AlYO₃ (space group P3m1, no. 156) by PBE => lowest zone-center optical phonon frequency (negative if imaginary) 127.7 1/cm, relative permittivity ε_r (electronic contribution, averaged over directions) 3.901, directionally averaged long-wavelength refractive index 1.975, birefringence Δn (n_e − n_o) -0.100; vs measured: AlYO3 (Pnma): refractive index 1.938 (at 589 nm), size of the birefringence 0.017 (single crystal, at 589 nm); AlYO3 (orthorhombic distorted perovskite (Pbnm), Pnma): electronic permittivity 3.677 (single crystal, along a, 300 K, spectroscopic ellipsometry)